At the vdW-DF2 level, Re4Si7 (Cm, no. 8) shows a formation energy of -0.04 eV/atom.
In experiments on FeNdO3 (Pnma), the optical gap is 2.06 eV (orthorhombic). According to HSE06 hybrid DFT, FeNdO3 (Pnma, no. 62) (remark: 4f levels left out) has a calculated least direct gap of 3.63 eV.
At the MS2 level, K3YF6 (P21/c) shows a formation energy of -3.31 eV/atom.
At the r2SCAN+U+rVV10 level, 1T-Cl2V shows a volume of 21.5 Å³/atom.
Experimentally, BaGa4Se7 (Pc) has a band gap of 2.64 eV. At the PBEsol with ACBN0's U's level, BaGa4Se7 (Pc) (on the r2SCAN+rVV10 structure) shows a calculated band gap of 2.37 eV.
When ClCu (F-43m) is measured, the shear modulus is 8.9 GPa, the Young's modulus is 24.8 GPa, the Poisson's ratio is 0.396 (zincblende, Hill average from single-crystal stiffnesses, ultrasonic pulse), the C11 is 45.4 GPa (cubic, single crystal, 298 K) and the C12 is 36.3 GPa (cubic, single crystal, 298 K). At the r2SCAN meta-GGA level, γ-ClCu shows an isotropic shear modulus of 9.27 GPa, an isotropic Young's modulus of 26.4 GPa, an isotropic Poisson's ratio of 0.423, an elastic constant C11 of 64.0 GPa, an elastic constant C12 of 53.3 GPa and an elastic constant C13 of 53.3 GPa.
When CoF3K (Pm-3m) is measured, a = 4.069 Å (perovskite, 298 K, cubic or pseudocubic cell). According to vdW-DF2, perovskite CoF3K (Pm-3m, no. 221) has a lattice constant a of 4.155 Å.
When Ba2YInTe5 (Cmc21) is measured, a = 4.514, b = 20.087, c = 14.093 Å (153 K, X-ray diffraction, on the paper's own axes). At the vdW-DF2 level, Ba2YInTe5 (Cmc21) shows a lattice constant a of 4.688 Å, a lattice constant b of 21.031 Å and a lattice constant c of 14.749 Å.
At the BLYP level, CCr2Ge MAX phase (P6_3/mmc, no. 194) shows a formation energy of 0.03 eV/atom.
According to HSEsol, BaNd2CuO5 (P4/mbm) (remark: 4f levels left out) has a calculated band gap of 3.52 eV.
Experimentally, FeBr2 (P-3m1) has a formation enthalpy of -249.8 kJ/mol, or -0.863 eV/atom (298 K). At the rVV10 level, FeBr2 (P-3m1) shows a formation energy of -0.40 eV/atom.
When Ir2Sc (Fd-3m) is measured, a = 7.348 Å (C15). According to optB88-vdW, C15 Ir2Sc (Fd-3m, no. 227) has a lattice constant a of 7.400 Å.
At the LC-ωPBE level, Al3LiN4Sr (P-1, no. 2) (on the r2SCAN structure) shows a calculated least direct gap of 9.67 eV.
In experiments on BaO9Si3Ti (P-6c2), the volume is 13.31 Å³/atom (diffraction). According to optB88-vdW, benitoite-type BaO9Si3Ti has a volume of 13.6 Å³/atom.
According to PBE+D3, wolframite-type MgMoO4 has an electronic permittivity of 4.81.
When Ni3Sn4 (C2/m) is measured, a = 12.214, b = 4.06, c = 5.219 Å (diffraction, on the paper's own axes). According to optB88-vdW, Ni3Sn4 (C2/m) has a lattice constant a of 12.337 Å, a lattice constant b of 4.082 Å, a lattice constant c of 5.278 Å and a cell angle β of 104.62 degrees.
At the DFT-LDA level, CeCoIn5 (P4/mmm, no. 123) shows a spin moment of Ce of 0.46 μB and a spin moment of Co of 0.01 μB.
According to DFT-LDA, EuGeK2Se5 (P2_1/c, no. 14) (remark: in its own antiferromagnetic order) has a net magnetic moment of 0.00 μB/atom.
When As2S3 (phase not stated) is measured, the smallest direct gap is 2.8 eV (single crystal, absorption). According to G0W0 from HSE06, orpiment (As2S3) (on the r2SCAN+rVV10 structure) has a calculated least direct gap of 3.43 eV.
According to DD-RSH-CAM with spin-orbit coupling, La2MgTiO6 (P21/c) (on the r2SCAN structure) has a calculated band gap of 6.21 eV.
As measured, NaVO3 (Cc) has a volume of 13.74 Å³/atom (diffraction). According to r2SCAN meta-GGA, α-NaVO3 (C2/c) has a volume of 13.8 Å³/atom.
In the lab, CsGdTe3Zn (Cmcm) shows a band gap of 2.12 eV (orthorhombic, approximate). At the AM05 level, CsGdTe3Zn (Cmcm, no. 63) shows a calculated band gap of 0.93 eV.
According to an optimally tuned hybrid with spin-orbit coupling, 1T-ZrS2 (P-3m1) (on the r2SCAN+rVV10 structure) has a calculated least direct gap of 2.53 eV.
Measurements on SeTl (I4/mcm) find a smallest direct gap of 1.05 eV (along c, polarised optical measurement). At the r2SCAN0 level, tetragonal SeTl (on the r2SCAN+rVV10 structure) shows a calculated least direct gap of 1.91 eV.
When AgBiBr6Cs2 (Fm-3m) is measured, the bulk modulus is 27.3 GPa. At the revPBE+D3 level, AgBiBr6Cs2 (Fm-3m, no. 225) shows a bulk modulus of 22 GPa.
Measurements on FeSb2O4 (P42/mbc) find a volume of 15.60 Å³/atom (diffraction). At the rev-vdW-DF2 level, FeSb2O4 (P42/mbc) shows a volume of 15.4 Å³/atom.
Experimentally, Ag8S6Si (Pna21) has a volume of 19.59 Å³/atom (diffraction). According to r2SCANh, orthorhombic Ag8S6Si has a volume of 19.9 Å³/atom.
According to revTPSS, Reuss's bound, as under hydrostatic pressure, BaZnF4 (Cmc21) has a bulk modulus of 53 GPa.
According to PBE0, F6GdK3 (P2_1/c, no. 14) has a calculated least direct gap of 8.99 eV.
Measurements on TeZn (F-43m) find a highest zone-centre phonon of 177 cm⁻¹ (zinc blende, single crystal, 300 K, off-resonance Raman). According to r2SCAN+D3, TeZn (remark: without LO-TO splitting) has a highest zone-center phonon frequency of 182 cm-1.
In the lab, CuN3 (I41/a) shows a formation enthalpy of 281 kJ/mol. According to r2SCAN+rVV10, CuN3 (I4_1/a, no. 88) has a formation energy of 0.56 eV/atom.
At the PBE+D3 level, Ga3Ge2Nd3O10S3 (P-62c, no. 190) shows a formation energy of -2.17 eV/atom.